Calculations on C22H10Cl4N2 (No. 2) with BEEF-vdW yield an average volume per atom of 13.7 Å³/atom. Experiment gives it a volume of 12.57 Å³/atom (174 K, diffraction).
Calculations on MoN (No. 62) (-1.6% uniaxial deformation along [001]) with PET-MAD-S 1.6 (machine-learned potential) yield an average volume per atom of 10.0 Å³/atom. Measurements on unstrained MoN (P63mc) find a volume of 10.01 Å³/atom (diffraction).
Calculations on AgPo2Y (No. 166) with DFT-r2SCAN yield an average volume per atom of 31.5 Å³/atom.
Calculations on C22H12O2 (No. 1) with rVV10 yield an average volume per atom of 9.5 Å³/atom.
With DFT-PBEsol, we obtain for CoPt2Pd2 (I4/mmm) an average volume per atom of 14.0 Å³/atom.
With DFT-HSE06, we obtain for Ac2H2SeTe (No. 164) an average volume per atom of 23.5 Å³/atom.
With DFT-r2SCAN, we obtain for In2O3 (No. 12) (2 GPa) an average volume per atom of 12.2 Å³/atom. When In2O3 (R-3c) at ambient pressure is measured, the volume is 12.61 Å³/atom (diffraction).
With DFT-HSE06, we obtain for ScHf2NbO8 (I-4m2) an average volume per atom of 12.8 Å³/atom.
With OFR2, we obtain for InSb-I an average volume per atom of 34.4 Å³/atom. When it is measured, the volume is 33.98 Å³/atom (diffraction).
With HSE06+D3(BJ), we obtain for C9H6FeO8 (P-1) (at 1.5 GPa) an average volume per atom of 10.6 Å³/atom. When C9H6FeO8 (P-1) at ambient pressure is measured, the volume is 11.81 Å³/atom (100 K, diffraction).
With DFT-r2SCAN, we obtain for AlNbW6 (No. 123) (under biaxial strain of +2.4% in the (001) plane) an average volume per atom of 16.4 Å³/atom.
With rVV10, we obtain for NiOF3 (C2/m) (-2.4% uniaxial strain along [010]) an average volume per atom of 12.1 Å³/atom.